Simulation summary

r2SCAN gives cubic GdNa₃O₃ (I4₁32, #214) a calculated least direct gap of 1.72 eV. HSE06 predicts that Pt2Ge3Ir2S5 (P1) has a calculated least direct gap of 0.91 eV. HSE06 gives trigonal Sb₂Se₆SnTl₂ (P3̄, #147) a calculated least direct gap of 1.33 eV. HSE06 gives monoclinic GeO₅SrZr (C2/c, #15) a calculated least direct gap of 5.52 eV. HSE06 gives monoclinic Br₂H₄S₃ (C2, #5) a calculated least direct gap of 3.10 eV. PBE predicts that orthorhombic Au₂BaP₄ (Fddd, #70) has a calculated least direct gap of 0.61 eV. r2SCAN+rVV10 gives monoclinic CuFHO (P2₁/c, #14) a calculated least direct gap of 1.52 eV. HSE06 predicts that tetragonal I₅InPb₂ (I4/mcm, #140) has a calculated least direct gap of 2.45 eV. r2SCANh predicts that tetragonal GaO₄Sb (I4₁md, #109) has a calculated least direct gap of 2.79 eV, a calculated band gap with spin-orbit coupling of 2.79 eV, a density of 6.65 g/cm³ and an energy above competing phases of -106 meV/atom. When GaO4Sb (tetragonal, P42/mnm) is measured, the density is 6.57 g/cm³. r2SCAN predicts that tetragonal AlBMgO₄ (I4̄, #82) has a calculated least direct gap of 6.34 eV. HSE06 gives cubic Cs₂F₆LiSc (Fm3̄m, #225) a calculated least direct gap of 9.23 eV, a density of 4.33 g/cm³ and an energy above competing phases of 46 meV/atom. r2SCAN gives monoclinic BC₅Na (Pm, #6) (spin-restricted) a calculated least direct gap of 0.63 eV. r2SCAN gives monoclinic Li₂O₆RuTa (Pc, #7) a calculated least direct gap of 1.06 eV. HSEsol gives orthorhombic Cs₂FLuO₂ (Cmcm, #63) a calculated least direct gap of 4.10 eV, a density of 6.22 g/cm³ and an energy above competing phases of 99 meV/atom. r2SCAN predicts that rhombohedral CNTl (R3m, #160) has a calculated least direct gap of 4.26 eV. HSE06 gives tetragonal Cl₂F₅Fe₂Rb (P4/mbm, #127) a calculated least direct gap of 3.99 eV. PBE predicts that monoclinic La₂MgNiO₆ (P2₁/c, #14) has a calculated least direct gap of 1.19 eV. HSE06 gives hexagonal PaRbS₃ (P6₃/mmc, #194) a calculated least direct gap of 2.02 eV. r2SCAN+U predicts that monoclinic O₃RbV (P2₁/m, #11) (spin-restricted) has a calculated least direct gap of 3.47 eV. As measured, O3RbV (Pbcm) has a band gap of 3.1 eV (powder, 295 K, diffuse reflectance). HSE06 predicts that Tl2CaThTe4 (I-42m) has a calculated least direct gap of 1.10 eV. r2SCAN+rVV10 gives cubic CrHO₂ (Pa3̄, #205) a calculated least direct gap of 2.32 eV. HSE06 predicts that tetragonal As₂BaNa₂ (I4/mmm, #139) has a calculated least direct gap of 0.44 eV, a density of 4.09 g/cm³ and an energy above competing phases of 16 meV/atom. HSE06 gives AuOBr (P3m1) a calculated least direct gap of 2.15 eV. r2SCAN+U predicts that monoclinic Cl₇Co₂W (Pm, #6) has a calculated least direct gap of 2.59 eV.